Calculated properties

At the r2SCAN+rVV10 level, CuGaSiSe₄ (space group I-4, No. 82) shows a ρ of 4.97 g/cm^3, a ΔE vs. competing phases of 0 meV/atom and a cohesive energy of 3.79 eV atom⁻¹. Measurements on CuGaSiSe4 (tetragonal) find a density of 4.74 g/cm³. According to r²SCAN, Cs₄NaGdO₄ (space group I222, No. 23) (remark: the magnetic order is undecided) has a largest atom-resolved magnetic moment of 6.80 Bohr magnetons, a magnetic polarization J of 0.33 T and a min(E_non-FM) − EFM of -0.1 meV per magnetic atom. At the r²SCAN level, KBi₂CuS₄ (space group Cmc2₁, No. 36) shows a ρ of 5.41 g/cm^3, a ΔE vs. competing phases of 1 meV/atom and a cohesive energy of 3.29 eV atom⁻¹. According to r²SCAN, antiperovskite Mn3RhN (space group Pm-3m) has a largest atom-resolved magnetic moment of 3.17 Bohr magnetons, a magnetic polarization J of 0.00 T, a modulus of the electron spin polarization P(EF) of 0.0 % and a min(E_non-FM) − EFM of -193 meV per magnetic atom. At the VASP (r2SCAN) level, Be-doped GaP (1×10¹⁵ cm⁻³) under +0.45% strain (remark: the next with an even envelope) shows an energy separation to the next level of 26.0 meV. At the HSE06 level, Tl2TiTeO6 (space group R3) shows a calculated smallest direct gap of 2.10 eV. According to VASP (PBEsol with hybrid band edges), Na-doped SnS (10^19.45 cm⁻³) grown at 420 °C with an anion share of 1 has a base-10 logarithm of the hole concentration per cm³ of 19.46, a log₁₀ of the charge carried by compensating defects in e per cm³ of 12.74, a common logarithm of the solubility per cubic centimeter of 20.05 and a μ − μ_sat of -0.195 eV. At the r²SCAN level, K₂Ag₂Ca₃Br₁₀ (space group C2/m, No. 12) shows a magnetization M of 0.0 μB per atom. At the DFT code (r2SCAN) level, Nb-doped WS₂ (10^20.67 cm⁻³) grown at 1100 °C with an anion share of 0.9 shows a base-10 logarithm of the hole concentration per cm³ of 20.67, a thermal ionisation energy of the acceptor of 0.110 eV and a μ − μ_sat of -0.155 eV. At the r²SCAN level, Y3Ni2PdTl3 (space group P-6) shows a magnetization M of 0.0 μB per atom. At the r²SCAN level, LaNiC₂(102) (space group Amm2, No. 38) (nonmagnetic calculation) shows a surface energy per unit area of 1.2 J m⁻². According to r²SCAN, Ni21Sn2P6 (space group Fm-3m) has a ΔEf of -0.4 eV atom⁻¹. At the r2SCAN+rVV10 level, AcPtSn (space group Pnma, No. 62) shows a ρ of 11.75 g/cm^3, a ΔE vs. competing phases of 21 meV/atom, a cohesive energy of 5.55 eV atom⁻¹ and a total density of states (TDOS) at EF of 0.74 per eV per atom. At the HSE06 level, SrPdF₄ (space group I4/mcm, No. 140) shows a calculated bandgap energy of 3.6 eV. At the HSE06+D3 level, NaN3 (space group R-3m) shows a ΔEf of -0.1 eV atom⁻¹. Measurements on NaN3 (R-3m) find a formation enthalpy of 22 kJ/mol (298 K). At the r²SCAN level, ThCo₂B₂C (space group I4/mmm, No. 139) shows a ρ of 9.46 g/cm^3, a ΔE vs. competing phases of 10 meV/atom, a cohesive energy of 6.32 eV atom⁻¹ and a total density of states (TDOS) at EF of 0.21 per eV per atom. At the PBE level, Ba₂Bi₃ (space group Immm, No. 71) shows a mean atomic volume of 40 Å^3/atom. Measurements on Ba2Bi3 (Immm) find a volume of 38.43 Å³/atom (293 K, diffraction). At the r²SCAN level, ZrV₂Ru₅Ge₂ (space group R-3m, No. 166) shows a largest atom-resolved magnetic moment of 0.89 Bohr magnetons, a magnetic polarization J of 0.00 T, a modulus of the electron spin polarization P(EF) of 0.0 % and a min(E_non-FM) − EFM of -22 meV per magnetic atom. At the r²SCAN level, Ba2YAsO6 (space group Fm-3m) shows a bulk modulus of 153 GPa. At the r2SCAN+rVV10 level, Cu₂BeI₄ (space group I4₁/a, No. 88) shows a ΔEf of -0.3 eV atom⁻¹. At the r2SCAN+rVV10 level, anti-PbCl2-type Rb₂S shows a magnetization M of 0.0 μB per atom. According to our DFT code (r2SCAN, Freysoldt), lone Ti in HfO2 at Δμ(O) = −2.8 eV has a structural relaxation energy associated with the first electron of 0.785 eV, an optical trap energy of the first electron of 2.00 eV and a binding energy of 0.000 eV. At the DD-r2SCANH with spin-orbit coupling level, Cs₂GeI₄ (space group I4/mmm, No. 139) shows a DD-r²SCANH direct–fundamental gap difference Eg,dir − Eg of 0.00 eV. According to r²SCAN, Ra₃Pd₈ (space group P-4m2, No. 115) has a ΔEf of -0.4 eV atom⁻¹. At the RPBE level, CoNiAl₂(210) (space group Fm-3m, No. 225) shows a DFT (RPBE) adsorption energy for Cl* of -1.59 eV, an OH adsorption energy (RPBE) of -1.33 eV and a RPBE adsorption energy difference ΔE_Cl − ΔE_OH of -0.26 eV. According to r2SCAN+rVV10, KAg₂TaS₄ (space group I-42m, No. 121) has a magnetization M of 0.0 μB per atom. According to r²SCAN, HfNi₅ (space group F-43m, No. 216) has a largest atom-resolved magnetic moment of 0.64 Bohr magnetons, a magnetic polarization J of 0.24 T, a modulus of the electron spin polarization P(EF) of 59 % and a min(E_non-FM) − EFM of 51 meV per magnetic atom. According to HSE06, InCrO₄Cl (space group P4/n, No. 85) has a calculated bandgap energy of 3.5 eV. According to HSE (33% exact exchange) with PBEsol spin-orbit shift, ZnTe incorporating 10% CdTe and 10^19.12 phosphorus atoms per cm³, grown at 1000 °C with anion share 0.33 under a hydrogen pressure of 10^0 bar and subsequently heat-treated at 400 °C has a thermal ionisation energy of the acceptor of 0.0452 eV. At the r2SCAN+rVV10 level, ordered Sn₀.₅Ge₀.₅Te (space group R3m, No. 160) shows a ΔEf of -0.1 eV atom⁻¹. At the PBEsol Born-Oppenheimer dynamics level, ballistically displaced Cd in GaP subjected to −1% strain shows a displacement threshold of 7.05 eV. According to PBE in a virtual crystal, W-6Os (ε_glide = −1%, ε_normal = +1%) has a shear modulus G of 152 GPa, a shear modulus ½(C_11 − C_12) of 157 GPa and a lattice friction stress at 0 K of 0.569 GPa.